{"formula": "LiAlSn2O6", "sg": "R3, rhombohedral", "xc": "SevenNet-l3i5 (machine-learned potential)", "shear modulus (VRH average) [GPa]": 77.06, "Hill Young's modulus E_H [GPa]": 195.9, "second-order elastic constant C11 [GPa]": 267.6, "second-order elastic constant C12 [GPa]": 107.7, "second-order elastic constant C13 [GPa]": 74.48, "second-order elastic constant C33 [GPa]": 241.7}
{"formula": "SrCaO2", "sg": "Pnma, orthorhombic", "xc": "rigid-ion Morse (force field)", "shear modulus (VRH average) [GPa]": 32.66, "Hill Young's modulus E_H [GPa]": 86.42, "total-energy difference E − E_P-6m2 [meV atom⁻¹]": -7.52, "Hill-averaged Poisson ratio": 0.323, "polycrystalline longitudinal sound velocity [km s⁻¹]": 5.478, "isotropic aggregate V_S [km s⁻¹]": 2.801}
{"formula": "Ag3Hg", "sg": "Pm-3m, cubic", "xc": "MACE-MPA-0 (machine-learned potential)", "shear modulus (VRH average) [GPa]": 19.98, "Hill Young's modulus E_H [GPa]": 55.01, "second-order elastic constant C11 [GPa]": 88.89, "second-order elastic constant C12 [GPa]": 66.78, "second-order elastic constant C44 [GPa]": 29.69, "Hill-averaged Poisson ratio": 0.376}
{"formula": "RhCu5Al2", "sg": "R-3m", "xc": "PET-OMat-S (machine-learned potential)", "shear modulus (VRH average) [GPa]": 31.88, "Hill Young's modulus E_H [GPa]": 89.24, "second-order elastic constant C11 [GPa]": 245.1, "second-order elastic constant C12 [GPa]": 117.8, "second-order elastic constant C13 [GPa]": 83.49, "second-order elastic constant C33 [GPa]": 275.1}
{"formula": "In4AlN3Sb2", "sg": "Cm", "xc": "PET-OMat-S (machine-learned potential)", "remark": "doubtful: it relaxed to a cell whose proportions differ from the given one's by over 8%", "shear modulus (VRH average) [GPa]": 19.41, "Hill Young's modulus E_H [GPa]": 50.51}
{"formula": "Fe3Cu5", "sg": "Pmm2, orthorhombic", "xc": "EAM (force field)", "shear modulus (VRH average) [GPa]": 38.14, "Hill Young's modulus E_H [GPa]": 104.6}
{"formula": "Pt6AgZn", "sg": "P4/mmm, tetragonal", "xc": "PET-OMAD-S (machine-learned potential)", "shear modulus (VRH average) [GPa]": 66.09, "Hill Young's modulus E_H [GPa]": 180.4, "second-order elastic constant C11 [GPa]": 274.2, "second-order elastic constant C12 [GPa]": 198.3, "second-order elastic constant C13 [GPa]": 195.2, "second-order elastic constant C33 [GPa]": 280.7}
{"formula": "hexagonal diamond Si", "sg": "P63/mmc", "xc": "Stillinger-Weber (force field)", "shear modulus (VRH average) [GPa]": 47.96, "Hill Young's modulus E_H [GPa]": 124.3, "total-energy difference E − E_R-3 [meV atom⁻¹]": -186.8, "experiment": "Si (Fd-3m): Young's modulus 160 GPa (300 K, nominal value); Si (diamond cubic, Fd-3m): shear modulus 63.7 GPa (300 K, square root of c44(c11-c12)/2 from single-crystal constants)"}
{"formula": "ZrMoN2", "sg": "P-3m1, trigonal", "xc": "PET-OMAD-S (machine-learned potential)", "shear modulus (VRH average) [GPa]": 184.9, "Hill Young's modulus E_H [GPa]": 455.1, "second-order elastic constant C11 [GPa]": 456.3, "second-order elastic constant C12 [GPa]": 133.9, "second-order elastic constant C13 [GPa]": 192.5, "second-order elastic constant C33 [GPa]": 638.9}
{"formula": "Sr2TiNbO6", "sg": "P4/mmm, tetragonal", "xc": "MACE-MPA-0 (machine-learned potential)", "shear modulus (VRH average) [GPa]": 90.18, "Hill Young's modulus E_H [GPa]": 230.5, "second-order elastic constant C11 [GPa]": 331.1, "second-order elastic constant C12 [GPa]": 92.75, "second-order elastic constant C13 [GPa]": 97.52, "second-order elastic constant C33 [GPa]": 318.7}
{"formula": "face-centered cubic Ti", "xc": "PET-OMat-S (machine-learned potential)", "shear modulus (VRH average) [GPa]": 34.30, "Hill Young's modulus E_H [GPa]": 90.74, "second-order elastic constant C11 [GPa]": 116.0, "second-order elastic constant C12 [GPa]": 70.13, "second-order elastic constant C44 [GPa]": 44.88, "experiment": "Ti (P63/mmc): Young's modulus 103 GPa; Ti (phase not stated): shear modulus 44 GPa (298 K, from measured Young's modulus and Poisson's ratio, impulse excitation)"}
{"formula": "NiN", "sg": "F-43m", "xc": "PET-OMat-S (machine-learned potential)", "shear modulus (VRH average) [GPa]": 18.28, "Hill Young's modulus E_H [GPa]": 53.29, "second-order elastic constant C11 [GPa]": 220.1, "second-order elastic constant C12 [GPa]": 201.7, "second-order elastic constant C44 [GPa]": 28.89, "Hill-averaged Poisson ratio": 0.457}
{"formula": "B2NP", "sg": "P3m1", "xc": "PET-OMat-S (machine-learned potential)", "shear modulus (VRH average) [GPa]": 178.7, "Hill Young's modulus E_H [GPa]": 417.5, "second-order elastic constant C11 [GPa]": 423.6, "second-order elastic constant C12 [GPa]": 78.49, "second-order elastic constant C13 [GPa]": 75.21, "second-order elastic constant C33 [GPa]": 604.1}
{"formula": "hcp Cd", "xc": "SevenNet-0 (machine-learned potential)", "shear modulus (VRH average) [GPa]": 3.60, "Hill Young's modulus E_H [GPa]": 10.48, "second-order elastic constant C11 [GPa]": 62.57, "second-order elastic constant C12 [GPa]": 48.02, "second-order elastic constant C13 [GPa]": 28.42, "second-order elastic constant C33 [GPa]": 41.78, "experiment": "shear modulus 24.5 GPa (hcp (Mg type)), Young's modulus 56 GPa, C11 115.2 GPa (single crystal, 300 K), C12 39.6 GPa (hcp, single crystal, 298 K), C13 40.6 GPa (single crystal, 298 K), C33 51 GPa (hexagonal, single crystal, 298 K, adiabatic)"}
{"formula": "cubic perovskite PbSnO3", "xc": "DFT-PBEsol", "shear modulus (VRH average) [GPa]": 87.47, "Hill Young's modulus E_H [GPa]": 223.0, "second-order elastic constant C11 [GPa]": 296.8, "second-order elastic constant C12 [GPa]": 98.74, "second-order elastic constant C44 [GPa]": 80.51}
{"formula": "Th2FeN3", "sg": "Immm", "xc": "MACE-MPA-0 (machine-learned potential)", "shear modulus (VRH average) [GPa]": 82.65, "Hill Young's modulus E_H [GPa]": 215.2, "max. Γ phonon freq. (computed cell) [1/cm]": 573.0, "Hill-averaged Poisson ratio": 0.302, "polycrystalline longitudinal sound velocity [km s⁻¹]": 5.174, "isotropic aggregate V_S [km s⁻¹]": 2.757}
{"formula": "TaNbVSi6", "sg": "P2, monoclinic", "xc": "PET-OMat-S (machine-learned potential)", "shear modulus (VRH average) [GPa]": 126.2, "Hill Young's modulus E_H [GPa]": 305.5}
{"formula": "antiperovskite Sr3PbO", "sg": "Pm-3m, cubic", "xc": "MACE-MPA-0 (machine-learned potential)", "shear modulus (VRH average) [GPa]": 33.66, "Hill Young's modulus E_H [GPa]": 80.70, "second-order elastic constant C11 [GPa]": 81.30, "second-order elastic constant C12 [GPa]": 26.30, "second-order elastic constant C44 [GPa]": 38.53, "Hill-averaged Poisson ratio": 0.199}
{"formula": "GePb5C2", "sg": "R3m", "xc": "PET-MAD-S 1.6 (machine-learned potential)", "shear modulus (VRH average) [GPa]": 6.66, "Hill Young's modulus E_H [GPa]": 18.90, "second-order elastic constant C11 [GPa]": 62.34, "second-order elastic constant C12 [GPa]": 30.08, "second-order elastic constant C13 [GPa]": 25.43, "second-order elastic constant C33 [GPa]": 66.18}
{"formula": "B2 AgMg", "sg": "Pm-3m, cubic", "xc": "PET-OMat-S (machine-learned potential)", "shear modulus (VRH average) [GPa]": 28.20, "Hill Young's modulus E_H [GPa]": 73.50, "second-order elastic constant C11 [GPa]": 79.41, "second-order elastic constant C12 [GPa]": 53.61, "second-order elastic constant C44 [GPa]": 47.26, "Hill-averaged Poisson ratio": 0.303, "experiment": "C11 85 GPa, C12 56.35 GPa (beta', single crystal, 300 K), C44 48 GPa (B2, single crystal, 298 K)"}
{"formula": "cubic GeSe", "xc": "DFT-PBE", "shear modulus (VRH average) [GPa]": 44.01, "Hill Young's modulus E_H [GPa]": 105.2, "second-order elastic constant C11 [GPa]": 157.9, "second-order elastic constant C12 [GPa]": 7.47, "second-order elastic constant C44 [GPa]": 30.27, "Hill-averaged Poisson ratio": 0.196}
{"formula": "GeSi3O8", "sg": "Immm, orthorhombic", "xc": "rigid-ion Morse (force field)", "shear modulus (VRH average) [GPa]": 147.9, "Hill Young's modulus E_H [GPa]": 380.2}
{"formula": "VNb3P4", "sg": "Pmm2, orthorhombic", "xc": "PET-OMat-S (machine-learned potential)", "shear modulus (VRH average) [GPa]": 112.0, "Hill Young's modulus E_H [GPa]": 276.1, "Hill-averaged Poisson ratio": 0.233, "polycrystalline longitudinal sound velocity [km s⁻¹]": 7.290, "isotropic aggregate V_S [km s⁻¹]": 4.301, "Debye temperature derived from elastic moduli [K]": 568.4}
{"formula": "rock-salt GaAs", "sg": "Fm-3m, cubic", "xc": "MACE-MPA-0 (machine-learned potential)", "shear modulus (VRH average) [GPa]": 35.42, "Hill Young's modulus E_H [GPa]": 91.73, "second-order elastic constant C11 [GPa]": 156.1, "second-order elastic constant C12 [GPa]": 33.64, "second-order elastic constant C44 [GPa]": 24.14, "Hill-averaged Poisson ratio": 0.295, "experiment": "GaAs (F-43m): shear modulus 47 GPa (polycrystal, 298 K), Young's modulus 118 GPa, Poisson's ratio 0.25"}
{"formula": "CsCl-type VFe", "xc": "PET-OMat-S (machine-learned potential)", "shear modulus (VRH average) [GPa]": 54.61, "Hill Young's modulus E_H [GPa]": 150.6, "second-order elastic constant C11 [GPa]": 252.7, "second-order elastic constant C12 [GPa]": 184.2, "second-order elastic constant C44 [GPa]": 74.68, "experiment": "shear modulus 65.6 GPa (ultrasonic pulse-echo)"}
{"formula": "cubic BaNbO3", "xc": "SevenNet-l3i5 (machine-learned potential)", "shear modulus (VRH average) [GPa]": 77.35, "Hill Young's modulus E_H [GPa]": 201.0, "second-order elastic constant C11 [GPa]": 306.1, "second-order elastic constant C12 [GPa]": 97.25, "second-order elastic constant C44 [GPa]": 63.17, "Hill-averaged Poisson ratio": 0.299}
{"formula": "Zn4SnSiO8", "sg": "P2/m, monoclinic", "xc": "rigid-ion Morse (force field)", "shear modulus (VRH average) [GPa]": 65.85, "Hill Young's modulus E_H [GPa]": 173.3, "Hill-averaged Poisson ratio": 0.316, "polycrystalline longitudinal sound velocity [km s⁻¹]": 6.223, "isotropic aggregate V_S [km s⁻¹]": 3.228, "Debye temperature derived from elastic moduli [K]": 498.2}
{"formula": "Al2AsSb", "sg": "R3m, rhombohedral", "xc": "SevenNet-0 (machine-learned potential)", "shear modulus (VRH average) [GPa]": 21.78, "Hill Young's modulus E_H [GPa]": 57.72, "second-order elastic constant C11 [GPa]": 82.98, "second-order elastic constant C12 [GPa]": 39.47, "second-order elastic constant C13 [GPa]": 37.95, "second-order elastic constant C33 [GPa]": 99.45}
{"formula": "Cd4MnSe5", "sg": "R3m", "xc": "MACE-MPA-0 (machine-learned potential)", "shear modulus (VRH average) [GPa]": 12.95, "Hill Young's modulus E_H [GPa]": 35.12, "second-order elastic constant C11 [GPa]": 63.26, "second-order elastic constant C12 [GPa]": 32.50, "second-order elastic constant C13 [GPa]": 27.45, "second-order elastic constant C33 [GPa]": 64.28}
{"formula": "TiWNi4", "sg": "F-43m, cubic", "xc": "PET-OMat-S (machine-learned potential)", "shear modulus (VRH average) [GPa]": 95.72, "Hill Young's modulus E_H [GPa]": 248.9, "second-order elastic constant C11 [GPa]": 315.7, "second-order elastic constant C12 [GPa]": 153.1, "second-order elastic constant C44 [GPa]": 106.7, "Hill-averaged Poisson ratio": 0.300}
{"formula": "Co4HfAl3", "sg": "Im-3m, cubic", "xc": "PET-OMat-S (machine-learned potential)", "shear modulus (VRH average) [GPa]": 65.87, "Hill Young's modulus E_H [GPa]": 174.5, "second-order elastic constant C11 [GPa]": 210.2, "second-order elastic constant C12 [GPa]": 143.9, "second-order elastic constant C44 [GPa]": 104.0}
{"formula": "cubic perovskite MgSnO3", "xc": "MACE-MPA-0 (machine-learned potential)", "shear modulus (VRH average) [GPa]": 81.13, "Hill Young's modulus E_H [GPa]": 208.9, "second-order elastic constant C11 [GPa]": 312.2, "second-order elastic constant C12 [GPa]": 89.83, "second-order elastic constant C44 [GPa]": 65.58}